Computed values

| Formula | Symmetry | Case | Functional | Remark | Mean atomic volume [Å3/atom] | experimental value |
|---|---|---|---|---|---|---|
| Mg2AsI | P3m1 | -2.25% biaxial strain in the (10-10) plane | PBEsol | - | 25.5 | - |
| Al₄AsPN₂ | No. 111 | - | PBEsol | - | 15.2 | - |
| L10 PdNi | No. 123 | - | EAM (force field) | - | 13.1 | - |
| GeSi₂O₆ | No. 21 | - | PBE | - | 14.9 | - |
| SnTiO₂S | No. 25 | - | optB88-vdW | doubtful: it relaxed to a cell whose proportions differ from the given one's by over 8% | 16.7 | - |
| HfTa₂NbN₄ | No. 187 | P-6m2-ordered, unlike-pair fraction 40% | MACE-MPA-0 (machine-learned potential) | - | 11.0 | - |
| wurtzite SiGe | P63mc | -3.6% uniaxial strain along [0001] | LDA | - | 20.0 | - |
| rocksalt titanium carbide | - | - | r²SCAN | - | 10.2 | volume = 10.13 Å³/atom (diffraction) |
| CsCl-type ruthenium aluminide | - | +1.5% isotropic strain within the (111) plane | PBEsol | - | 13.5 | unstrained RuAl (Pm-3m): volume = 13.39 Å³/atom (diffraction) |
| TiTaNbC₃ | No. 107 | - | LDA | - | 10.5 | - |
| TiTa8AlC6 | P-6m2 | -1.2% biaxial strain in the (0001) plane | PBEsol | - | 12.6 | - |
| GeBiSbTe4 | I-4m2 | - | PBEsol | - | 31.3 | - |